Computed values

yttrium hafnate pyrochlore
functional: r²SCAN
formation energy: -3.9 eV per atom

CrNb₄V₂SiO₂₀ (P2)
functional: HSE
theoretical band gap Eg: 2.6 eV

Ba₂MgH₆ (R3̄m)
functional: HSE
theoretical band gap Eg: 3.9 eV

Ba₃Ho₂O₅Cl₂ (I4/mmm), (001) facet
functional: r²SCAN
γ_surf: 0.2 J/m2

LiNi2SbTe2 (P63/mmc)
functional: r²SCAN
G: 30 GPa
elastic modulus (E): 76 GPa

SnVO2 (R-3m), (0001) surface
functional: r²SCAN
remark: on (0001), next to Sn
r²SCAN barrier height ΔE‡ for dissociating adsorbed H₂O: 1.49 eV
DFT-r2SCAN reaction barrier for H₂O dissociation starting from the free molecule and clean surface: 0.94 eV
r2SCAN TS energy for H₂O dissociation relative to the gas-phase molecule and clean surface: 0.94 eV

Ca₄Fe₁₄O₂₅ (P321), (0001) facet
functional: r2SCAN+U
remark: may be polar
γ_surf: 1.3 J/m2

MnNb7S16 (Pmma)
functional: r2SCAN+rVV10
net magnetic moment μ: 0.1 μ_B/atom

LiAlTe2 (I-42d), (101) surface, atoms: as cut, against: water
functional: band alignment in G0W0 (on r2SCAN's bands)
remark: from the mean of two faces 1.6 eV apart
G0W0 ionization potential: 5.98 eV
electron affinity χ at the G_0W_0 level: 2.24 eV
E_CBM − E(H⁺/H₂) at pH 7 (G0W0, vacuum energy scale): 1.79 eV
depth of the G₀W₀ valence band maximum below the water oxidation level at pH 7: 0.72 eV
G0W0 limiting driving force for water splitting at pH 7: 0.72 eV

LaNiO₃ (P2₁/m)
functional: r²SCAN
atomic volume: 12 Å^3/atom
measured: LaNiO3 (R-3c): volume = 11.25 Å³/atom (diffraction)

MgPdWO₆ (P312)
functional: r²SCAN
bulk elastic modulus: 133 GPa

NbOsSi (Pnma)
functional: r²SCAN
ρ: 11.55 g/cm³
energy above the convex hull of competing phases: -138 meV atom⁻¹
cohesive energy per atom: 7.04 eV per atom
total density of states (TDOS) at EF: 0.64 per eV per atom

Sc₃HfN₄ (R3̄m)
functional: r²SCAN
ρ: 6.71 g/cm³
energy above the convex hull of competing phases: 20 meV atom⁻¹
cohesive energy per atom: 6.86 eV per atom
total density of states (TDOS) at EF: 0.15 per eV per atom

PdAl₂O₄H (P6₃/mmc), face: (0 0 1)
functional: r²SCAN
mean surface energy of the equilibrium morphology: 1.01 J/m2
dominant facet family's share of the equilibrium crystal shape (ECS) area: 51 %
Wulff shape flatness: 1.88
elongation of the equilibrium crystal habit: 1
Wulff crystal sphericity: 0.79
formation energy ΔEf for a 5 nm crystallite: -2.256 eV per atom

TiAs (P63/mmc), (20-21) surface
functional: r²SCAN
γ_surf: 1.2 J/m2

SrZrSb (I4/mmm)
functional: r2SCAN+rVV10
G: 31 GPa
elastic modulus (E): 77 GPa

Pa2O3(OH)4·5H2O (C2)
functional: r2SCAN+rVV10
net magnetic moment μ: 0.0 μ_B/atom

BaSc₂HfInCO (P4/nmm)
functional: r²SCAN
formation energy: -1.4 eV per atom

Sb₂As₂OSe₂S₃ (P2₁)
functional: r2SCAN+D4
bulk elastic modulus: 18 GPa

Ba₂InAs₂F (P2₁2₁2₁)
functional: r2SCAN+rVV10
formation energy: -1.9 eV per atom

ilmenite magnesium metastannate
functional: r2SCAN+rVV10
atomic volume: 11 Å^3/atom

Ta₃₆AuSi₁₇C₁₈ (P6̄m2)
functional: r²SCAN
atomic volume: 14 Å^3/atom

Ni₈Zn₃Ga₃Sn₁₀ (P2)
functional: r²SCAN
atomic volume: 17 Å^3/atom

Sc2CoNi2Si (Amm2), (101) surface
functional: RPBE
adsorption energy of intact N₂ (RPBE): -0.66 eV

MgSc₂O₄ (Fd3̄m), (100) facet
functional: r²SCAN
remark: on (100), next to Mg and O
DFT-r2SCAN reaction barrier for H₂ dissociation starting from the free molecule and clean surface: 0.31 eV
r²SCAN barrier height ΔE‡ for dissociating adsorbed H₂: 0.44 eV
r2SCAN TS energy for H₂ dissociation relative to the gas-phase molecule and clean surface: 0.31 eV
adsorption energy ΔE_ads of H₂ dissociated into neighboring fragments, calculated with r2SCAN: 0.09 eV

MgScReN₄ (Imma)
functional: r²SCAN
formation energy: -0.9 eV per atom

chalcopyrite BeSiN2 (I-42d), wavelength: 589
functional: HSE06 with independent particles
HSE06 absorption coefficient at 589 nm: 0 per μm
HSE06 high-frequency dielectric constant in the independent-particle approximation: 4.02
Abbe number νd calculated with HSE06 bands: 59.9

LaNb₄S₈ (P6₃/mmc), (0001) facet
functional: RPBE
adsorption energy of CO calculated with the RPBE functional: -0.41 eV

LaPd₃Si (P4mm)
functional: r²SCAN
atomic volume: 19 Å^3/atom

Pt₂Ga₃ (P3̄m1)
functional: r²SCAN
atomic volume: 16 Å^3/atom
measured: volume = 15.95 Å³/atom (diffraction)

CuAuBe4 (F-43m)
functional: r²SCAN
formation energy: -0.2 eV per atom

Al₁₃AsP₁₀Se₃ (P3), Si_{P} defect
functional: the study of a defect (r2SCAN+rVV10, against HSE06's band edges, with one trapped carrier's self-interaction removed)
formation energy of the defect with the Fermi level at mid-gap, under growth conditions that favour it: 0.71 eV